First-principles data

ScNbO4 (space group I41/a, no. 88) by DFT-PBEsol -> calculated lowest direct bandgap 3.621 eV [measured: ScNbO4 (monoclinic wolframite-type, P2/c): band gap = 4.8 eV (powder, UV-vis diffuse reflectance)]
CaTlO6I (space group P312, no. 149) by DFT-HSE06 -> calculated lowest direct bandgap 3.383 eV
Sc3AlO6 (space group P-3m1, no. 164) by revM11 -> calculated lowest direct bandgap 10.80 eV
AlBN2 (space group R3m), at 1.5 GPa by DFT (LDA) -> calculated lowest direct bandgap 3.799 eV
Cs2AgBr (space group P4/mmm, no. 123) by RS-DDH -> calculated lowest direct bandgap 2.354 eV
AgTeO (space group P1, no. 1), -2% biaxial strain in the (001) plane by DFT-HSE06 -> calculated lowest direct bandgap 1.803 eV
Rb2AuBr (space group P4/mmm, no. 123) by HSE12s -> calculated lowest direct bandgap 2.832 eV
Sc2SSe2 (space group Immm, no. 71), +3% biaxial strain in the (001) plane by DFT-PBEsol -> calculated lowest direct bandgap 1.124 eV
Li2PbI4 (space group C2/m, no. 12) by DD-RSH-CAM+SOC -> calculated lowest direct bandgap 3.684 eV
CN (space group Pnnm, no. 58), -0.5% uniaxial strain along [010] by DFT-HSE06 -> calculated lowest direct bandgap 6.123 eV, strain energy E_s 0.241 meV per atom, stress along the uniaxial loading direction (positive for tension) -2.555 GPa
B2BrI5 (space group Pm, no. 6), at 8 GPa by B1WC -> calculated lowest direct bandgap 2.670 eV
Sr2Ca2SbBiO (space group I4mm, no. 107), +2% uniaxial strain along [001] by DFT-HSE06 -> calculated lowest direct bandgap 1.539 eV
K4IBrCl2F4 (space group Amm2, no. 38), -4.5% biaxial strain in the (001) plane by rev-vdW-DF2 -> calculated lowest direct bandgap 1.559 eV
Ga4NAs2Sb (space group I-42m, no. 121), at 1 GPa by DFT-HSE06 -> calculated lowest direct bandgap 1.076 eV
Tl2LiYI6 (space group Fm-3m, no. 225) by DSH -> calculated lowest direct bandgap 4.237 eV
Ba4Hf3SnO12 (space group P4/mmm, no. 123) by DFT-HSE06 -> calculated lowest direct bandgap 4.633 eV
Li2HfCl6 (space group P-31m, no. 162), on the lattice of Li2HfBr6 by MGGAC -> calculated lowest direct bandgap 5.069 eV
RbCsZnO2 (space group I4mm, no. 107) by HISS -> calculated lowest direct bandgap 4.024 eV
SnSi3 (space group P3m1, no. 156) by B1WC -> calculated lowest direct bandgap 0.847 eV
InGaN2 (space group R-3m, no. 166), at 3 GPa by MN15-L -> calculated lowest direct bandgap 1.418 eV [measured: In0.5Ga0.5N (alloy, wurtzite, P63mc): band gap = 1.75 eV (film, 295 K, optical absorption)]
Be3CdZn3Se7 (space group R3m, no. 160), on the lattice of Be3CdZn3S7 by HISS -> calculated lowest direct bandgap 3.036 eV
rhombohedral BiFeO3 (space group R3c) by DFT-HSE06 -> calculated lowest direct bandgap 3.567 eV, maximum site-projected spin moment 4.065 μ_B [measured: ordered moment = 3.75 μB (R3c, for Fe)]
Sr3Al2As3P (space group C2, no. 5), +2.4% uniaxial strain along [100] by DFT-HSE06 -> calculated lowest direct bandgap 1.817 eV, strain energy E_s 3.525 meV per atom, stress along the uniaxial loading direction (positive for tension) 1.740 GPa
GaBAs2 (space group R3m, no. 160), at 2.5 GPa by DFT-PBEsol -> calculated lowest direct bandgap 0.417 eV